Computed values

compound & symmetry & case & measured & functional & remark & result \\
\hline
hexagonal cesium yttrium nitride (Cs₃Y₃N₂) & P6̄2m & neutral vacancy on the cesium sublattice, 24-atom host supercell, chemical potentials taken from the elemental phases & - & DFT-PBE & - & defect formation enthalpy ΔH_f -0.31 eV \\
Ga2AlNAs2 & Imm2 & (010) surface, 7.7 Å film & - & hybrid DFT (HSE06) & - & EA 3.97 eV \\
dhcp Al & - & neutral aluminum self-interstitial, calculated in a cell of 48 atoms & - & DFT (LDA) & doubtful & electronic density of states near the Fermi level (within about 0.4 eV) 0.438 states/eV per atom \\
Ti3Sn & Cmcm & (001) surface, 9.4 Å film & - & DFT-PBE & - & vacuum work function 4.27 eV \\
tetragonal ordered RbBr₀.₅I₀.₅ (110) & P4/mmm & 17.7 Å thin film & - & HSE06@PBE & - & computed bandgap 5.01 eV \\
SrZn2P2 & P-3m1 & Cu substituting for Zn, 1 in 12 & - & MACE-MPA-0 (machine-learned potential) & - & energy of substitution 0.54 eV \\
Co6NiPtSi8 & R3 & - & - & GFN1-xTB (tight binding) & - & G_H 55.15 GPa; E_Hill 147.9 GPa; c11 236.1 GPa; c12 126.4 GPa; c13 122.1 GPa; c33 192.3 GPa \\
FeSe & P4/nmm & sheet, 2 layers & FeSe (P4/nmm): work function 5.05 eV (on the (001) face, by laser photoemission, on a cleaved crystal) & DFT (r2SCAN) & doubtful & vacuum work function 4.50 eV \\
ZrSe2 & P21/c & - & - & GFN1-xTB (tight binding) & - & atomic volume 23.3 Å³/atom \\
D023 ZrAl3 & I4/mmm & (100) surface, 10.0 Å film & - & DFT (r2SCAN) & doubtful: it includes the strain energy of another functional's geometry & surface energy per unit area 1.81 J/m^2 \\
monoclinic ordered Hf₀.₅Ti₀.₅Se₂ & C2/m & nanosheet, N = 2 layers & - & PBE+D3(BJ) & doubtful & electronic density of states near the Fermi level (within about 0.2 eV) 0.162 states/eV per atom \\
rhombohedral lutetium platinum bismuth antimonide (Lu₂Pt₂BiSb) & R3m & (112̄0) slab, 4.6 Å thin film & - & PET-OMAD-S (machine-learned potential) & - & surface energy per unit area 1.12 J/m^2 \\
β-Si₃N₄ & P6₃/m & - & a = 7.608, c = 2.91 Å (β), density 3.187 g/cm³ (β, X-ray density) & DFT-PBEsol & - & a 7.627 Å; length of lattice vector c 2.911 Å; mass per unit volume 3.177 g/cc; average nearest-neighbor distance ⟨d_NN⟩ 1.737 Å; average distance between Si and its 4 nearest neighbours 1.739 Å \\
cubic LiPdAl₂ intermetallic & Fm3̄m & manganese substituting for lithium, 1 out of 8 & - & DFT (r2SCAN) & - & electronic density of states near the Fermi level (within about 0.4 eV) 0.237 states/eV per atom \\
orthorhombic MnCoPdNi intermetallic & Pmm2 & (110) slab, 8.5 Å thin film & - & revPBE & - & magnetic moment per atom 1.63 Bohr magnetons per atom \\
monoclinic Bi₂Sb₂SeTe₅ & Cm & neutral vacancy on the bismuth sublattice (site 2 of 2), calculated in a cell of 30 atoms & - & PBE+D3(BJ) & - & computed largest gap near E_F 0.397 eV; computed ε(lowest unoccupied) − ε(highest occupied) 0.000 eV \\
cubic Zn₄S₃O & P4̄3m & - & - & DFT-PBEsol & doubtful: it includes the strain energy of another functional's geometry & mixing enthalpy with respect to F4̄3m ZnO and F4̄3m ZnS 70.03 meV per atom \\
HfZrO4 & I41/a & neutral Zr vacancy, 24-atom cell & - & DFT (r2SCAN) & - & M_tot per cell 4 Bohr magnetons; maximum local spin moment 0.671 Bohr magnetons \\
triclinic Sn₂GeSSe₅ & P1 & neutral interstitial copper atom, 36-atom host supercell, chemical potentials taken from the elemental phases & - & DFT (LDA) & - & defect formation enthalpy ΔH_f -0.18 eV \\
In2Ga3AlSb5As & Cm & - & - & DFT-PBEsol & - & formation energy per atom -0.10 eV per atom \\
tetragonal Y₃Si₂F & P4̄m2 & neutral vacancy on the silicon sublattice, calculated in a cell of 24 atoms & - & DFT-PBEsol & - & electronic density of states near the Fermi level (within about 0.4 eV) 0.739 states/eV per atom \\
monoclinic aluminum indium gallium nitride (AlIn₂GaN₄) & Cm & - & - & revPBE+D3(BJ) & doubtful: it includes the strain energy of another functional's geometry & formation energy per atom -0.37 eV per atom \\
rhombohedral MoSeTe & R3m & - & - & r²SCAN+D3(BJ) & - & computed bandgap 0.82 eV \\
monoclinic palladium platinum arsenide (PdPtAs₄) & P2₁/c & - & - & optB88-vdW & doubtful: it includes the strain energy of another functional's geometry & mixing enthalpy with respect to Pa3̄ PtAs₂ and Pa3̄ PdAs₂ 0.826 meV per atom \\